RPA@r2SCAN gives As2Cu3La [P-3m1, #164] a formation energy of -0.60 eV/atom. r2SCAN gives AlGeTaO6 [P42nm] an average volume per atom of 10.0 Å3/atom. r2SCAN predicts that AlGaRb2S4 [C2, #5] (remark: doubtful: this method may have relaxed the cell to another structure than the given one) has a calculated band gap E_g of 3.64 eV. Measurements on CNb (Fm-3m) find a band gap of 0 eV (NaCl type, a metal, no gap). HISS predicts that B1 CNb has a calculated band gap E_g of 0.00 eV. HSEsol gives Fe6In2Pb3Sn [Imm2, #44] (at a pressure of 9 GPa) (remark: not the ground state) a calculated band gap E_g of 0.00 eV. SCAN+rVV10 predicts that post-perovskite MgGeO3 [Cmcm] (at 4 GPa) has a CBM effective mass of 0.31 m₀. optB88-vdW predicts that C6FI2N3O6 [C2, #5] (at a pressure of 0.5 GPa) has an average volume per atom of 15.2 Å3/atom. r2SCAN gives CHf2Tl [P6_3/mmc, #194] (uniaxial [0001] strain of +3%, laterally clamped) a DOS within ~0.2 eV of E_F of 0.226 states/eV per atom, a strain energy E_s of 11.41 meV/atom and a uniaxial tensile stress (negative in compression) of 6.813 GPa. HSE06 gives SrAu2GeO4 [I222] (-2% uniaxial strain along [010]) an average volume per atom of 16.8 Å3/atom. rev-vdW-DF2 gives C4SiTi3 [P-6m2, #187] an average volume per atom of 11.4 Å3/atom. r2SCAN0 predicts that As3B4GaPSb [P1, #1] (at a pressure of 6 GPa) has a calculated band gap E_g of 2.23 eV. Experimentally, SV (P63/mmc) has a volume of 14.21 Å³/atom (diffraction). HSEsol gives NiAs-type SV an average volume per atom of 12.5 Å3/atom. M06-HF predicts that CdMoO6Sr2 [Fm-3m, #225] (fixed Sr2UCdO6 cell) has a calculated minimum direct energy gap of 10.37 eV. PBEsol+DMFT gives AlLu3Ru2 [P4/mmm, #123] a largest lasting magnetic moment of any d shell in the paramagnetic regime of 0.069 Bohr magnetons, a max. d-shell μ_inst of 1.443 Bohr magnetons and a mass enhancement m*/m of 1.064. MS0 predicts that Ga8S3Se4Te [P3m1, #156] has a calculated band gap E_g of 0.57 eV. r2SCAN gives CrSn2 [P6_222, #180] (+1.5% (0001) biaxial strain) a DOS within ~0.2 eV of E_F of 0.596 states/eV per atom, a degree of spin polarisation around E_F of 0.75 % and a largest on-site spin moment of 3.936 Bohr magnetons. WC gives CMgTi3 [Pm-3m, #221] a DOS within ~0.2 eV of E_F of 0.595 states/eV per atom. MACE-MPA-0 (machine-learned potential) gives Pd5Ru [C2/m, #12] (uniaxial strain ε = -1.6% along [100]) a strain energy E_s of 2.155 meV/atom and a uniaxial tensile stress (negative in compression) of -2.855 GPa. r2SCAN predicts that CNNb2V2 [P3m1, #156] has an average volume per atom of 12.3 Å3/atom. PET-OMat-S (machine-learned potential) predicts that Cu2GeSb2SiZr2 [P-4m2, #115] has a bulk modulus B_0 of 103 GPa. Measurements on unstrained AlKO4Si (kaliophilite) find a refractive index of 1.532 (at 589 nm). mBEEF predicts that AlKO4Si [I-4, #82] (-1% (001) biaxial strain) has a strong optical absorption onset E_onset at 10 μm⁻¹ of 7.393 eV, a R(589 nm) of 4.059 %, an index of refraction at 589 nm of 1.505, a k (589 nm) of 0.000, an index of refraction at 193 nm of 1.678 and a k (193 nm) of 0.004. PBEsol predicts that Ag4As2Cd [R-3m, #166] has an average volume per atom of 18.0 Å3/atom. r2SCAN predicts that AgInGa5 [P4/mmm] has a calculated band gap E_g of 0.00 eV. MACE-MPA-0 (machine-learned potential) gives As3GaIn5N3 [Cm, #8] a bulk modulus B_0 of 74 GPa. PBEsol gives NiAs-type IrSn (at a pressure of 12 GPa) a DOS within ~0.2 eV of E_F of 0.356 states/eV per atom and an average Fermi velocity of 8.446 10⁵ m/s. HSE06 predicts that Cd7MgS6Se2 [P3m1, #156] has a formation energy of -0.83 eV/atom. r2SCAN predicts that NiCo2CuSn4 [C2/m] has an average volume per atom of 17.2 Å3/atom. LDA predicts that C12H32N2S9 [C2, #5] has a calculated minimum direct energy gap of 2.035 eV. PET-OMAD-S (machine-learned potential) predicts that Ga5Pd [I4/mcm, #140] (+4.5% [110]/[001] shear strain) has a strain energy E_s of 2.221 meV/atom and a tangential stress of 0.920 GPa. LAK gives bcc Ta (+0.5% (111) biaxial strain) a DOS within ~0.2 eV of E_F of 1.285 states/eV per atom, an average Fermi velocity of 5.726 10⁵ m/s, a strain energy E_s of 0.982 meV/atom and a direction-averaged in-plane stress σ_ip (positive for tension) of 1.660 GPa. SevenNet-0 (machine-learned potential) predicts that Cu3O6Sc [Cmmm, #65] has a bulk modulus B_0 of 171 GPa. rev-vdW-DF2 gives HfS6TiZr [Cm, #8] a formation energy of -1.62 eV/atom.